{"formula": "hexagonal SrAg3Al2", "sg": "P6/mmm", "xc": "MACE-MPA-0 (machine-learned potential)", "lowest optical phonon at the zone centre (negative if imaginary) [cm⁻¹]": 44.76}
{"formula": "rhombohedral AuSnBi", "sg": "R-3m", "xc": "rVV10", "lowest optical phonon at the zone centre (negative if imaginary) [cm⁻¹]": 32.62}
{"formula": "LaGa2", "sg": "P6/mmm", "case": "-1% uniaxial strain along [1-100]", "xc": "r2SCAN", "lowest optical phonon at the zone centre (negative if imaginary) [cm⁻¹]": 59.85}
{"formula": "hexagonal NaInSbH", "sg": "P6_3mc", "xc": "PET-MAD-S 1.6 (machine-learned potential)", "lowest optical phonon at the zone centre (negative if imaginary) [cm⁻¹]": 34.07}
{"formula": "hexagonal KSrCO3F", "sg": "P-6m2", "case": "-2% biaxial strain in the (0001) plane", "xc": "PBEsol", "lowest optical phonon at the zone centre (negative if imaginary) [cm⁻¹]": 78.16, "mean electronic relative permittivity": 2.402, "long-wavelength refractive index (mean over directions)": 1.550, "birefringence (extraordinary less ordinary index)": -0.124, "experimental value": "unstrained KSrCO3F (P-6m2): size of the birefringence = 0.1049 (at 1064 nm, refractive indices measured at five wavelengths)"}
{"formula": "cubic Sr4In6O12S", "sg": "I-43m", "xc": "SevenNet-l3i5 (machine-learned potential)", "lowest optical phonon at the zone centre (negative if imaginary) [cm⁻¹]": 48.07}
{"formula": "monoclinic C4H3Cl2NS", "sg": "P2_1/c", "case": "at 6 GPa", "xc": "r²SCAN+D3(BJ)", "lowest optical phonon at the zone centre (negative if imaginary) [cm⁻¹]": 28.78}
{"formula": "tetragonal Ta8V", "sg": "I4/mmm", "xc": "PET-OMat-S (machine-learned potential)", "lowest optical phonon at the zone centre (negative if imaginary) [cm⁻¹]": 70.67}
{"formula": "Zr3TiN", "sg": "Pm-3m", "xc": "MACE-MPA-0 (machine-learned potential)", "lowest optical phonon at the zone centre (negative if imaginary) [cm⁻¹]": 123.0}
{"formula": "trigonal SrCd5Bi4", "sg": "P-3m1", "xc": "SevenNet-l3i5 (machine-learned potential)", "lowest optical phonon at the zone centre (negative if imaginary) [cm⁻¹]": 13.60}
{"formula": "tetragonal InGe2", "sg": "I4/mmm", "xc": "HSE06", "remark": "doubtful: it relaxed to a cell whose proportions differ from the given one's by over 8%", "lowest optical phonon at the zone centre (negative if imaginary) [cm⁻¹]": 48.16}
{"formula": "AuPbTeF", "sg": "P4/nmm", "xc": "SevenNet-l3i5 (machine-learned potential)", "lowest optical phonon at the zone centre (negative if imaginary) [cm⁻¹]": -42.00}
{"formula": "cubic K2TaRuO6", "sg": "Fm-3m", "xc": "MACE-MPA-0 (machine-learned potential)", "remark": "not the ground state", "lowest optical phonon at the zone centre (negative if imaginary) [cm⁻¹]": 140.4}
{"formula": "Sn2ZrS6", "case": "sheet", "xc": "PBEsol", "lowest optical phonon at the zone centre (negative if imaginary) [cm⁻¹]": 18.40}
{"formula": "NbAl8", "sg": "I4/mmm", "xc": "HSE06", "lowest optical phonon at the zone centre (negative if imaginary) [cm⁻¹]": 104.6}
{"formula": "orthorhombic IrC4N2H4Br2", "sg": "Cmmm", "xc": "rVV10", "lowest optical phonon at the zone centre (negative if imaginary) [cm⁻¹]": 48.96}
{"formula": "CaAuIn3", "sg": "I4mm", "xc": "PBEsol", "lowest optical phonon at the zone centre (negative if imaginary) [cm⁻¹]": 49.18}
{"formula": "monoclinic Zr3Pd2Ni2Bi2P2", "sg": "Pm", "xc": "PET-OMat-S (machine-learned potential)", "lowest optical phonon at the zone centre (negative if imaginary) [cm⁻¹]": 61.24}
{"formula": "tetragonal Pt4CoAl5", "sg": "P4/mmm", "xc": "SevenNet-0 (machine-learned potential)", "lowest optical phonon at the zone centre (negative if imaginary) [cm⁻¹]": -29.92}
{"formula": "rhombohedral YCuF6", "sg": "R-3m", "xc": "PBEsol", "remark": "doubtful", "lowest optical phonon at the zone centre (negative if imaginary) [cm⁻¹]": -67.43}
{"formula": "tetragonal SnGeS4", "sg": "P-42c", "xc": "PBEsol", "lowest optical phonon at the zone centre (negative if imaginary) [cm⁻¹]": 71.16}
{"formula": "Mg6S2Se3Te", "sg": "Pm", "xc": "PET-MAD-S 1.6 (machine-learned potential)", "lowest optical phonon at the zone centre (negative if imaginary) [cm⁻¹]": 46.84}
{"formula": "cubic Cd3In", "sg": "Pm-3m", "case": "+2.4% biaxial strain in the (001) plane", "xc": "WC", "lowest optical phonon at the zone centre (negative if imaginary) [cm⁻¹]": 54.75}
{"formula": "trigonal PdAuAg2", "sg": "P-3m1", "xc": "PBEsol", "lowest optical phonon at the zone centre (negative if imaginary) [cm⁻¹]": 96.77}
{"formula": "monoclinic C16H6N4O4", "sg": "P2_1", "case": "at 4.5 GPa", "xc": "rVV10", "remark": "doubtful: the cell isn't fully relaxed", "lowest optical phonon at the zone centre (negative if imaginary) [cm⁻¹]": 43.12}
{"formula": "trigonal NaCaLuF6", "sg": "P3", "xc": "PET-MAD-S 1.6 (machine-learned potential)", "lowest optical phonon at the zone centre (negative if imaginary) [cm⁻¹]": 62.41}
{"formula": "Pd2Cd", "sg": "C2/m", "xc": "PBEsol", "lowest optical phonon at the zone centre (negative if imaginary) [cm⁻¹]": 99.30}
{"formula": "monoclinic Cs6H4ClF", "sg": "C2/m", "xc": "PET-MAD-S 1.6 (machine-learned potential)", "lowest optical phonon at the zone centre (negative if imaginary) [cm⁻¹]": 30.88}
{"formula": "cubic Tl2SnCl6 (thallium hexachlorostannate)", "sg": "Fm-3m", "case": "-1.5% biaxial strain in the (001) plane", "xc": "PBEsol", "lowest optical phonon at the zone centre (negative if imaginary) [cm⁻¹]": -33.71, "mean electronic relative permittivity": 4.123, "long-wavelength refractive index (mean over directions)": 2.031, "experimental value": "unstrained Tl2SnCl6 (Fm-3m): refractive index = 1.886 (powder, at 589 nm, grain immersion in white light)"}
{"formula": "NaYSn2O6", "sg": "P4/mmm", "xc": "SevenNet-l3i5+D3(BJ) (machine-learned potential)", "lowest optical phonon at the zone centre (negative if imaginary) [cm⁻¹]": -117.8}
{"formula": "Nb4ZnSnC2", "sg": "P-6m2", "xc": "PET-OMat-S (machine-learned potential)", "lowest optical phonon at the zone centre (negative if imaginary) [cm⁻¹]": 66.83}
{"formula": "Y2Co5As2", "sg": "P4/mmm", "xc": "PBEsol", "lowest optical phonon at the zone centre (negative if imaginary) [cm⁻¹]": 90.44}